DFT results

WTiS4 (Imma), at 5 GPa by r2SCAN meta-GGA -> calculated band gap 0.00 eV
orthorhombic Zr₂CaBaO₆ (Amm2, orthorhombic) by LDA (VWN) -> calculated band gap 3.30 eV
tetragonal TiSrO₃ (P4mm, tetragonal), -0.8% isotropic strain within the (001) plane by r2SCAN meta-GGA -> calculated band gap 2.31 eV; vs measured: unstrained TiSrO3 (perovskite, Pm-3m): band gap 3.25 eV (indirect)
Cl (Fmmm), at 2 GPa by r2SCAN+rVV10 -> calculated band gap 0.00 eV
CsLuScCAs (P4mm) by B3LYP -> calculated band gap 1.80 eV
rock-salt CsF by DFT (PBE) -> calculated band gap 5.30 eV; vs measured: band gap 10.0 eV
InS (P63/mmc), on the lattice of InSe by DFT-LDA -> calculated band gap 0.21 eV; vs measured: unstrained InS (Pnnm): band gap 1.9 eV (single crystal, 300 K, optical measurements)
monoclinic ZrWS₂Te₂ (Pm, monoclinic), uniaxially strained by +2.4% along [010] by PBE+D3(BJ) -> calculated band gap 0.00 eV